Simulation summary

Crystal & Symmetry & Theory & Remark & Heat of formation [eV per atom] & experimental value \\
\hline
CuScTe2 & I-42d, no. 122 & r²SCAN & - & -0.76 & - \\
Cu2TaTi & P2/m, no. 10 & AM05 & doubtful: it includes the strain energy of another functional's geometry & 0.19 & - \\
As2S3Se3Sn3 & P1, no. 1 & r²SCAN & - & -0.25 & - \\
Ca2AgAlS4 & I-42m & GGA-PBEsol & - & -1.32 & - \\
F6PbPd & R-3, no. 148 & PET-MAD-S 1.6+D3(BJ) (machine-learned potential) & - & -1.91 & - \\
Nb2P5Ta & Cmc21, no. 36 & PET-OMat-S (machine-learned potential) & - & -0.36 & - \\
Ge4LuZr & Pm, no. 6 & r²SCAN & - & -0.62 & - \\
AlCu2S2Se2Tl & P1, no. 1 & HSE & - & -0.60 & - \\
PtS3TeV & P3m1, no. 156 & HSE & doubtful: it includes the strain energy of another functional's geometry & -0.65 & - \\
Ba5CaGa2O2 & I4/mmm & r²SCAN & - & -1.31 & - \\
HfN4Y3 & Cmmm, no. 65 & rev-vdW-DF2 & doubtful: it includes the strain energy of another functional's geometry & -2.01 & - \\
ZrNi5 & Cmmm & MACE-MPA-0 (machine-learned potential) & - & -0.25 & ZrNi5 (F-43m): formation enthalpy = -209.9 kJ/mol (powder, calorimetry) \\
LiNaHgF6 & P312 & WC & doubtful: it includes the strain energy of another functional's geometry & -1.68 & - \\
AuGaV4 & Cmmm, no. 65 & AM05 & doubtful: it includes the strain energy of another functional's geometry & -0.09 & - \\
CsVOCl4 & C2 & r2SCAN+D3(BJ)-ATM & doubtful: it includes the strain energy of another functional's geometry & -1.90 & - \\
MnFe2Ge & Fm-3m & r²SCAN & doubtful & 0.07 & - \\